Calculated properties

tetragonal BeWO4 (space group I4_1/amd, no. 141) by HSE06 → calculated lowest direct bandgap 3.79 eV
monoclinic Al2Se3 (space group Cc, no. 9) by HSE06 → calculated lowest direct bandgap 2.92 eV; vs measured: band gap = 3.1 eV (α, monoclinic)
trigonal BaTiWO6 (space group P312, no. 149) by HSE06 → calculated lowest direct bandgap 4.80 eV, mass density 5.80 g/cm³
tetragonal ZnF2 (space group I4/m, no. 87) by HSE06 → calculated lowest direct bandgap 6.53 eV; vs measured: ZnF2 (P42/mnm): band gap = 7.0 eV
tetragonal Li2HgSnTe4 (space group I-4, no. 82) by HSE06 → calculated lowest direct bandgap 1.78 eV, mass density 5.23 g/cm³, energy above the convex hull of competing phases -16 meV per atom
rhombohedral CaSb2Se2S2 (space group R-3m, no. 166) by HSE06 → calculated lowest direct bandgap 1.01 eV
monoclinic Sr2ZrTeO6 (space group C2/m, no. 12) by HSE06 → calculated lowest direct bandgap 2.84 eV
monoclinic LiGaF4 (space group P2/c, no. 13) by r2SCAN → calculated lowest direct bandgap 6.77 eV
orthorhombic Li2BeF4 (space group Cmcm, no. 63) by HSE06 → calculated lowest direct bandgap 10.69 eV
LuAc2GaO6 (space group Fm-3m) by HSE06 → calculated lowest direct bandgap 4.92 eV
LiCuO (space group F-43m) by HSE06 → calculated lowest direct bandgap 0.40 eV
chalcopyrite MgSiAs2 (space group I-42d) by r2SCAN → calculated lowest direct bandgap 1.52 eV; vs measured: optical gap = 1.83 eV (at an unstated temperature)